DFT results

SnSi$_2$GeO$_8$ in P$\bar{1}$ by rigid-ion Morse (force field) => average volume per atom 9.5 Å³ per atom
Hg$_3$ZnCd$_6$Se$_2$Te$_8$ in C2 by GGA-PBE (remark: doubtful: it relaxed to a cell whose proportions differ from the given one's by over 8%) => average volume per atom 34.4 Å³ per atom
Al$_4$In$_8$P$_{10}$SbAs in Cm by PBE+D3 => average volume per atom 25.0 Å³ per atom
MoVN$_2$ in P$\bar{3}$m1 by GGA-PBEsol => average volume per atom 9.1 Å³ per atom
Cd$_3$SSe$_2$ in P$\bar{3}$m1 by GGA-PBEsol => average volume per atom 21.5 Å³ per atom
Sc2SnGeSb2Te8 in C222 by PET-OMat-S (machine-learned potential) => average volume per atom 31.8 Å³ per atom
NbTiSi$_4$ in Amm2 by PET-MAD-S 1.6 (machine-learned potential) => average volume per atom 14.4 Å³ per atom
BaPtSb in P-6m2 by GGA-PBE => average volume per atom 30.4 Å³ per atom
Li2TeO4 in Cmcm by GGA-PBEsol => average volume per atom 11.9 Å³ per atom [measured: Li2TeO4 (P4122): volume 10.82 Å³/atom (diffraction)]
Li$_8$SO$_3$ in Pm$\bar{3}$m by GGA-PBE => average volume per atom 10.0 Å³ per atom
beta-TeO$_3$ by MACE-MPA-0 (machine-learned potential) => average volume per atom 12.2 Å³ per atom [measured: volume 11.35 Å³/atom (diffraction)]
MgZnO2 in R3m by MACE-MPA-0 (machine-learned potential) => average volume per atom 12.3 Å³ per atom
Bi$_2$Sb$_2$Se$_3$Te$_3$ in Pm by PBE+D3(BJ) => average volume per atom 29.9 Å³ per atom
rh-In$_2$O$_3$ by GGA-PBE => average volume per atom 13.2 Å³ per atom [measured: volume 12.61 Å³/atom (diffraction)]
Ga$_3$InN$_4$ in Cm by GGA-PBEsol => average volume per atom 12.3 Å³ per atom
Al$_4$AsPSb$_2$ in Pm by PET-OMAD-S+D3(BJ) (machine-learned potential) => average volume per atom 24.3 Å³ per atom
Ga$_2$Li$_2$SO$_3$ in Pc by GGA-PBEsol => average volume per atom 12.6 Å³ per atom
Al$_3$YP$_2$N$_2$ in Cm by vdW-DF-C09 => average volume per atom 16.5 Å³ per atom
Co$_6$TiSi$_5$Ge in P$\bar{6}$m2 by GGA-PBEsol => average volume per atom 11.6 Å³ per atom
SnZrGeSi$_3$N$_8$ in Pm by GGA-PBE => average volume per atom 12.8 Å³ per atom
NiRb$_2$Te$_2$ in Immm by PET-MAD-S 1.6 (machine-learned potential) => average volume per atom 33.5 Å³ per atom
VYO$_4$ in I4$_1$/amd by GGA-PBEsol => average volume per atom 13.1 Å³ per atom [measured: volume 13.28 Å³/atom (diffraction)]
PtOS in P3m1 by rVV10 => average volume per atom 14.8 Å³ per atom
YB2C2 in P4/mbm by LDA => average volume per atom 9.7 Å³ per atom
NiCoSi$_4$ in C2/m by MACE-MPA-0 (machine-learned potential) => average volume per atom 13.1 Å³ per atom
MoW$_3$Si$_8$ in Cmmm by r²SCAN => average volume per atom 13.4 Å³ per atom
InZnNiSb in P3m1 by GGA-PBE => average volume per atom 19.8 Å³ per atom
SnGe in Imm2 by GGA-PBE => average volume per atom 29.9 Å³ per atom
BaAgF$_3$ in Pm$\bar{3}$m by PW91 => average volume per atom 19.1 Å³ per atom
AuCoSb$_4$ in P2/m by SevenNet-0 (machine-learned potential) => average volume per atom 23.8 Å³ per atom
SnCuAg$_2$ in Pmmn by PET-OMat-S (machine-learned potential) => average volume per atom 17.9 Å³ per atom
In4AsP3 in P-43m by GGA-PBE => average volume per atom 27.2 Å³ per atom